{"formula": "NaNbCl6", "case": "sheet", "xc": "GGA-PBEsol", "nearest-neighbor distance averaged over all atoms [Å]": 2.406}
{"formula": "strontium aluminum niobate", "sg": "P4/mmm, tetragonal", "xc": "r²SCAN", "mass density [g cm⁻³]": 5.392, "nearest-neighbor distance averaged over all atoms [Å]": 2.084, "a-axis lattice constant [Å]": 3.932, "c-axis length [Å]": 7.792, "average Al-site bond length (6 nearest neighbors) [Å]": 1.958}
{"formula": "Ti4HfCN4", "sg": "R3m, rhombohedral", "case": "uniaxially strained by -2% along [11-20]", "xc": "PET-MAD-S 1.6 (machine-learned potential)", "strain energy [meV per atom]": 4.969, "longitudinal stress in uniaxial tension (+) or compression (−) [GPa]": -7.884}
{"formula": "ordered Ga0.6Al0.4N", "sg": "R3m, rhombohedral", "case": "+0.75% equibiaxial strain in (0001)", "expt.": "Ga0.6Al0.4N (alloy, wurtzite, P63mc): band gap = 4.22 eV (film, 295 K, optical transmission)", "xc": "HSE", "computed direct band gap [eV]": 3.580}
{"formula": "ZnCd2S2Se", "sg": "P3m1, trigonal", "xc": "GGA-PBE", "wavenumber of the lowest-lying optical phonon at the Brillouin zone centre (negative if imaginary) [cm-1]": 40.28}
{"formula": "RhCo2", "sg": "P-6m2, hexagonal", "case": "uniaxially strained by -2% along [0001]", "xc": "GGA-PBE", "atomic volume [Å3/atom]": 12.1}
{"formula": "Mn2CoPt", "sg": "P4/mmm", "case": "on the lattice of Mn2CoNi", "xc": "GGA-PBEsol", "electronic DOS in a window of about ±0.2 eV centered on the Fermi energy [states/eV per atom]": 0.794, "average band velocity magnitude at E_F [10⁵ m/s]": 3.186, "spin polarization near E_F [%]": 28.64, "largest on-site spin moment [μ_B]": 3.166}
{"formula": "ordered In0.75Ga0.25As", "sg": "R3m, rhombohedral", "case": "(0001)-plane biaxial strain: +1.6%, cell clamped out of plane", "xc": "DFT-LDA", "strain energy [meV per atom]": 5.922, "average in-plane normal stress (+ tensile, − compressive) [GPa]": 2.229}
{"formula": "Hf3Zr", "sg": "Pmm2", "case": "at 1 GPa", "xc": "GGA-PBEsol", "maximum distance from Hf to its first-shell neighbors [Å]": 3.167, "(V − V_0)/V_0 [%]": -0.885}
{"formula": "ordered Cd0.5Mg0.5Te", "sg": "P3m1, trigonal", "case": "-0.8% equibiaxial strain in (0001)", "xc": "HSE06@PBE", "computed VBM–CBM gap [eV]": 2.13}
{"formula": "TiTaCo6", "sg": "P4/mmm, tetragonal", "xc": "SevenNet-0 (machine-learned potential)", "elastic stiffness c44 [GPa]": 93.97, "Poisson's ratio (Hill)": 0.363, "longitudinal sound velocity v_l (polycrystalline) [km s⁻¹]": 5.207, "v_t (polycrystal) [km s⁻¹]": 2.415, "Debye temperature from elastic constants [K]": 355.5}
{"formula": "NiRu3Si8", "sg": "Pm-3m", "xc": "LAK", "atomic volume [Å3/atom]": 14.6}
{"formula": "h-ScN", "sg": "P63/mmc", "expt.": "ScN (Fm-3m): volume = 10.94 Å³/atom (diffraction)", "xc": "GGA-PBEsol", "atomic volume [Å3/atom]": 13.1}
{"formula": "LaYLuScO6", "sg": "R3, rhombohedral", "xc": "PW91", "atomic volume [Å3/atom]": 16.1}
{"formula": "Ta2Si3C5", "sg": "P3m1, trigonal", "xc": "SCAN", "electronic DOS in a window of about ±0.2 eV centered on the Fermi energy [states/eV per atom]": 0.259}
{"formula": "lithium thiogallate", "sg": "P3m1, trigonal", "expt.": "LiGaS2 (Pna21): volume = 20.01 Å³/atom (diffraction)", "xc": "GGA-PBE", "atomic volume [Å3/atom]": 21.4}